Calculated properties

formula; symmetry; case; functional; remark; calculated E_g [eV]; experimental value
BiSbS₃; Pmn2₁; on the lattice of BiSbSe3; rVV10; -; 1.02; -
Nb₄VCrC₂N₄; Cm; -; HSE06; -; 0.00; -
SnPbGe2CSi3; Pm; -; HSE12s; -; 0.00; -
Ga₂TeS; R3m; -; HSE06+D3(BJ); -; 1.21; -
SiC; Pmm2; -; HSE06; -; 1.33; SiC (4H, P63mc): band gap 3.25 eV (indirect)
Hf-Nb-Mo compound HfNbMo₂; P4/mmm; -; HISS+SOC; -; 0.00; -
Hg₄MgSe₂Te₃; Imm2; -; HSE06; -; 0.28; -
AgAsO₃; R3̄; -; PBEsol; -; 0.26; -
SrZrSO₆; P312; -; HSE06; -; 4.03; -
MgLu₂SiO₆; R3̄; -; HISS; -; 7.99; -
AgAlSe2; P42/m; -; HSE06; -; 3.58; AgAlSe2 (I-42d): band gap 2.55 eV
L10 CoPt; -; +1% uniaxial strain along [001]; HSE06; -; 0.00; unstrained CoPt (phase not stated): band gap 0 eV (metallic, no gap)
iron cobalt aluminum carbide FeCo₂AlC; P4/mmm; +1% biaxial strain in the (100) plane; HSE06; -; 0.00; -
Ba4MnZn3Ge4; I-42m; -; BEEF-vdW; -; 0.00; -
AgZn2InO4; I-42m; -1% uniaxial strain along [110]; PBEsol; -; 0.00; -
Hg₂ZnSeTe₂; Imm2; at 3 GPa; PBEsol0; -; 1.01; -
CdZn3Se4; P-43m; -; HSE06; -; 2.06; CdZn3Se4 (alloy, F-43m): band gap 2.46 eV (film, 15 K, photoluminescence)
Rh-Pt-Zn compound RhPt₂Zn; P4/mmm; -; HSE06; -; 0.00; -
zirconium titanium vanadium carbide Zr₃TiV₂C₆; P3m1; on the lattice of Ta3TiV2C6; LDA; -; 0.00; -
Pd-Rh-In compound PdRhIn₂; Fm3̄m; on the lattice of PdNiIn2; HSE06; -; 0.00; -
Hg₂AsI₂; P1̄; at 2 GPa; M05; -; 2.71; -
Mg₃BN₃; P4/mmm; -1% uniaxial strain along [001]; r2SCANh; -; 1.17; -
La2Ru2GeSi; P4mm; at 8 GPa; HSE06; -; 0.00; -
calcium cobalt silicide CaCo₂Si₂; I4/mmm; -; HSE06; -; 0.00; -
BaZnTe₂O₇; Ama2; -1% biaxial strain in the (001) plane; r2SCAN+D3(BJ)+SOC; -; 2.49; -
SiSn; P3m1; +2.4% biaxial strain in the (10-10) plane, other dimensions held; OFR2; -; 0.00; -
Sn₆SiO₈; F4̄3m; -; HSE06; -; 2.25; -
WMo3SSe7; P3m1; -; M06-SX; -; 1.19; -
Zr-Ag-Zn compound Zr₃AgZn₂; P4mm; -; HSE06; -; 0.00; -
La-Y-Cu compound LaY₂Cu; P4/mmm; -; HSE06; -; 0.00; -
zirconium ruthenium germanide ZrRu₂Ge; Fm3̄m; -; TM; doubtful: the gap is so narrow that the bands may be crossed or inverted; 0.13; -
copper titanium telluride Cu₄TiTe₄; I4̄2m; -; HSE06; -; 1.58; -